Within r2SCAN, double perovskite NbScBa<sub>2</sub>O<sub>6</sub> (Fm-3m, #225) (under an applied pressure of 4 GPa) (remark: without LO-TO splitting) is found to have a top optical phonon of 821 cm⁻¹.
AlIn<sub>3</sub>Te<sub>6</sub> (R3, #146) was studied in MACE-MPA-0 (machine-learned potential) (remark: without LO-TO splitting), where its top optical phonon equals 183 cm⁻¹.
Pt<sub>3</sub>SnTiSe<sub>10</sub> (P3m1, #156) (under an applied pressure of 1.5 GPa) was studied in rVV10 (remark: without LO-TO splitting), where its top optical phonon equals 255 cm⁻¹.
Within PBEsol, Al<sub>3</sub>MgBa (I-4m2, #119) (remark: without LO-TO splitting) is found to have a top optical phonon of 322 cm⁻¹.
FeRuSrB<sub>2</sub> (I-4m2, #119) was studied in r2SCAN (remark: without LO-TO splitting), where its top optical phonon equals 605 cm⁻¹.
Within PBEsol, ZnNb<sub>2</sub>C (P6<sub>3</sub>/mmc, #194) (+1% (10-10) biaxial strain) (remark: without LO-TO splitting) is found to have a top optical phonon of 673 cm⁻¹.
Within PET-MAD-S 1.6 (machine-learned potential), Cd<sub>3</sub>PbSe<sub>2</sub>Te<sub>2</sub> (Amm2, #38) (remark: without LO-TO splitting) is found to have a top optical phonon of 187 cm⁻¹.
Sn<sub>6</sub>STe<sub>5</sub> (P-3m1, #164) (under an applied pressure of 2 GPa) was studied in PET-OMat-S (machine-learned potential) (remark: without LO-TO splitting), where its top optical phonon equals 190 cm⁻¹.
Within PBEsol, Al<sub>2</sub>Cu<sub>3</sub>Ag<sub>2</sub> (C2/m, #12) (uniaxial strain ∥ [001]: -3%) (remark: doubtful: it relaxed to a cell whose proportions differ from the given one's by over 8%; without LO-TO splitting) is found to have a top optical phonon of 278 cm⁻¹.
Within MACE-MPA-0+D3(BJ) (machine-learned potential), MgLiBO<sub>3</sub> (P-1, #2) (remark: without LO-TO splitting) is found to have a top optical phonon of 1234 cm⁻¹.
Sr3PBr3 (Pm-3m) was studied in HISS (remark: without LO-TO splitting), where its top optical phonon equals 200 cm⁻¹.
Ag<sub>3</sub>W (Pmmm, #47) was studied in PET-OMAD-S (machine-learned potential) (remark: without LO-TO splitting), where its top optical phonon equals 185 cm⁻¹.
Li<sub>4</sub>K<sub>2</sub>PSb (Pmm2, #25) was studied in optPBE-vdW (remark: without LO-TO splitting), where its top optical phonon equals 444 cm⁻¹.
Within PBEsol, GaPd<sub>2</sub>Mg (P4/mmm, #123) (remark: without LO-TO splitting) is found to have a top optical phonon of 293 cm⁻¹.
BeHg3S4 (P-43m) was studied in PET-OMat-S (machine-learned potential) (remark: without LO-TO splitting), where its top optical phonon equals 457 cm⁻¹.
Ga<sub>2</sub>As<sub>2</sub>STe<sub>5</sub> (R3m, #160) was studied in r2SCAN+rVV10 (remark: without LO-TO splitting), where its top optical phonon equals 255 cm⁻¹.
Within LDA, SrPdCuGe₂ (I-4m2, #119) (remark: without LO-TO splitting) is found to have a top optical phonon of 227 cm⁻¹.
Within PET-MAD-S 1.6 (machine-learned potential), Tl<sub>3</sub>AsSe<sub>3</sub> (R3m, #160) (under an applied pressure of 1.5 GPa) (remark: without LO-TO splitting) is found to have a top optical phonon of 239 cm⁻¹.
Within r2SCAN, Zn<sub>4</sub>BeS<sub>5</sub> (I-4m2, #119) (+2.4% (001) biaxial strain) (remark: without LO-TO splitting) is found to have a top optical phonon of 541 cm⁻¹.
Within EAM (force field), CoTa<sub>2</sub> (I4/mcm, #140) (+2% (110) biaxial strain) (remark: without LO-TO splitting) is found to have a top optical phonon of 284 cm⁻¹.
GaAg<sub>2</sub>Ti<sub>3</sub> (P4/mmm, #123) was studied in PBEsol (remark: without LO-TO splitting), where its top optical phonon equals 261 cm⁻¹.
AgLaBaS<sub>3</sub> (Cmcm, #63) was studied in r2SCAN (remark: without LO-TO splitting), where its top optical phonon equals 267 cm⁻¹.
Within PBEsol, Bi<sub>4</sub>RuMn (P2/m, #10) (remark: not the ground state; without LO-TO splitting) is found to have a top optical phonon of 229 cm⁻¹.
BiSnO<sub>2</sub>Br (I4mm, #107) was studied in r2SCAN+rVV10 (remark: without LO-TO splitting), where its top optical phonon equals 436 cm⁻¹.
Within PBEsol, Cd₄SSeTe₂ (R3m) (remark: without LO-TO splitting) is found to have a top optical phonon of 264 cm⁻¹.
Within SevenNet-0 (machine-learned potential), CuAu-type MgIn (remark: without LO-TO splitting) is found to have a top optical phonon of 166 cm⁻¹.
HfZnN<sub>2</sub> (I-42d, #122) was studied in PET-MAD-S 1.6 (machine-learned potential) (remark: without LO-TO splitting), where its top optical phonon equals 717 cm⁻¹.
Within HSE06, TaZr<sub>3</sub>C (Pm-3m, #221) (in the Ti<sub>3</sub>TaC lattice) (remark: without LO-TO splitting) is found to have a top optical phonon of 717 cm⁻¹.
Within SevenNet-0 (machine-learned potential), Cu<sub>2</sub>Sc<sub>2</sub>Ba<sub>3</sub>O<sub>5</sub>Te<sub>2</sub> (I4/mmm, #139) (remark: without LO-TO splitting) is found to have a top optical phonon of 630 cm⁻¹.
Within r2SCAN, GaAlPSb (P-4m2) (remark: without LO-TO splitting) is found to have a top optical phonon of 404 cm⁻¹.
AuPt<sub>5</sub> (P4/mmm, #123) (+2.4% (001) biaxial strain) was studied in SevenNet-0 (machine-learned potential) (remark: without LO-TO splitting), where its top optical phonon equals 133 cm⁻¹.
CsBrF<sub>6</sub> (R-3m, #166) (+2.25% biaxial strain parallel to (11-20), zero out-of-plane strain) was studied in HISS+SOC (remark: without LO-TO splitting), where its top optical phonon equals 619 cm⁻¹. Measurements on unstrained CsBrF6 (R-3) find a highest zone-centre phonon of 562 cm⁻¹ (powder, Raman).